Calculations on lithium-doped CuI with a dopant concentration of 10^15.5 cm⁻³, grown at 270 °C with anion share 0.9 and a hydrogen partial pressure of 10^0 bar with HSE (33% exact exchange) defect energies with mass action (remark: hydrogen from H2 or its compound with the anion, whichever gives it the lower chemical potential) yield a log10 of the holes per cm³ of 20.47, a log10 of the compensating charge per cm³ of 12.01, a log10 of the solubility per cm³ of 20.52 and a supersaturation of -0.542 eV. Calculations on LiSc2Ru (111) (Fm-3m, #225) (another termination) with r²SCAN+rVV10 yield a surface energy of 1.42 J/m2. Calculations on NaBaH3 (Imma) with HSE06 yield a calculated band gap of 3.42 eV. With RPBE against the same mixture, we obtain for W2CO2 (P63/mmc) (compare: mixture) an energy in RPBE above the mixture of its competing phases of -32 meV per atom. Calculations on Li2BeSiTe4 (I-4, #82) with r2SCAN yield a density of 4.23 g/cm³, an energy above competing phases of -1 meV/atom and a cohesive energy of 3.20 eV/atom. Calculations on SrTaN2 (10-11) (R-3m, #166) with PBE yield a surface energy of 0.77 J/m2. With VASP (PBEsol), we obtain for Cu2O doped to 10^15 cm⁻³ with calcium, grown at 875 °C in 10^0 bar of hydrogen with the anion chemical potential a fraction 1 of the way from the anion-poor to the anion-rich limit, and subsequently annealed at 700 °C (remark: hydrogen from H2 or its compound with the anion, whichever gives it the lower chemical potential) a log10 of the holes per cm³ of 20.62. With r²SCAN+rVV10, we obtain for LiBiMgCl6 (R3) (gap: HSE06, wavelength: 589, thickness: 500) a calculated Kane energy of the transition across the least direct gap of 0.75 eV. Calculations on the (11-20) surface of CsPtSb (P63/mmc) with PBE yield a surface energy of 0.24 J/m2. Calculations on Li2Si2O5 (Pbcn) with DD-r²SCANH yield a calculated band gap of 9.82 eV. With r2SCAN, we obtain for Si: the Si(001) surface with 4 Cl added and 2 Si removed, structure d32b6b an energy from the start of -0.68 eV. With r2SCAN, we obtain for Mg2Rh (I4/mmm, #139) a formation energy of -0.44 eV/atom. Calculations on Mg2OsSi3 (P63/mmc, #194) with r2SCAN yield a formation energy of -0.32 eV/atom. With HSE06, we obtain for SmAlO3 (R-3c) (remark: 4f levels left out) a calculated least direct gap of 6.24 eV. Calculations on MgPtIn (P-62m, #189) with r2SCAN yield a volume of 19.1 Å³/atom. Calculations on AgHg (001) (Pmma, #51) with r2SCAN yield a work function of 4.26 eV. Calculations on hexagonal beryllium nitride with r²SCAN+rVV10 yield a volume of 6.8 Å³/atom. Experiment gives Be3N2 (Ia-3) a volume of 6.75 Å³/atom (diffraction). Calculations on LiCaH3 (P4/mbm) with r2SCAN yield a volume of 9.5 Å³/atom. Calculations on AlN: AlN with 1 C and 3 O added, and 1 Al and 2 N removed, in charge state −1, structure 9ed55f with r2SCAN yield an energy from the start of -7.74 eV. Calculations on Pd3Te2 (Cmcm, #63) with r2SCAN yield a net magnetic moment of 0.00 μB/atom. With VASP (PBEsol), we obtain for MoS2:P (N_P = 10^17.85 cm⁻³, T_growth = 680 °C, anion share = 0.75) (remark: in holes, at the solubility limit) a log10 of the doping limit per cm³ of 17.03. With r2SCAN, we obtain for PdIn (Pm-3m, #221) a density of 10.52 g/cm³, an energy above competing phases of 10 meV/atom, a cohesive energy of 3.81 eV/atom and a states at Fermi level of 0.31 per eV per atom. Calculations on the (111) surface of NiRhAs (P4/nmm) with learned potential, on a structure that it relaxed and DFT didn't yield an adsorption energy of H by a learned potential, which relaxed the structure of -0.68 eV, an adsorption energy of CH3 by a learned potential, which relaxed the structure of 0.52 eV and an adsorption energy of H less that of CH3 by a learned potential, which relaxed the structure of -1.20 eV. Calculations on 4H-SiC with scandium doping of 10^16.1 cm⁻³ for a growth temperature of 1600 °C and an anion share of 1 with VASP (PBEsol) yield a log10 of the holes per cm³ of 15.30, an acceptor level of 0.286 eV, a log10 of the solubility per cm³ of 15.54 and a supersaturation of 0.208 eV.